Li2InAlS4 (I-4) | hybrid DFT (HSE06) | theoretical band gap E_g: 4.08 eV
Tl5Tm2Bi3Te10 (C2/m) | hybrid DFT (HSE06) (remark: 4f levels left out) | theoretical band gap E_g: 1.24 eV
La2PtO2 (I4/mmm) | hybrid DFT (HSE06) | theoretical band gap E_g: 1.25 eV
disulfur dinitride (P21/c) | DFT (r2SCAN) | theoretical band gap E_g: 3.16 eV
Ge2O3 (R-3c) | DFT (r2SCAN) | theoretical band gap E_g: 2.80 eV
Li6PtS2 (Immm) | DFT-PBE | theoretical band gap E_g: 1.39 eV
LiMgBN2 (R3m) | hybrid DFT (HSE06) | theoretical band gap E_g: 3.84 eV
Ba4Gd2Co2O11 (Cm) | DFT (r2SCAN) | theoretical band gap E_g: 1.33 eV
Li2PdSe2 (Immm) | hybrid DFT (HSE06) | theoretical band gap E_g: 0.58 eV
paraelectric hexagonal LuFeO3 | r²SCAN+rVV10 | theoretical band gap E_g: 1.33 eV; vs expt.: LuFeO3 (Pnma): optical gap = 2.06 eV (taking the gap as direct, at an unstated temperature, from a Tauc plot of absorbance, on a powder)
SrAcInO4 (C2/m) | TASK | theoretical band gap E_g: 4.34 eV
thallium hexafluorophosphate (Pa-3) | an optimally tuned hybrid with spin-orbit coupling | theoretical band gap E_g: 9.99 eV
PbTeBr6 (R-3) | DFT (r2SCAN) | theoretical band gap E_g: 1.61 eV
CaIF (P4/nmm) | rev-vdW-DF2 | theoretical band gap E_g: 4.05 eV
aluminum vanadate (Cmcm) | DFT (r2SCAN) | theoretical band gap E_g: 3.54 eV
Na2CaZn3As4 (Imm2) | hybrid DFT (HSE06) | theoretical band gap E_g: 0.19 eV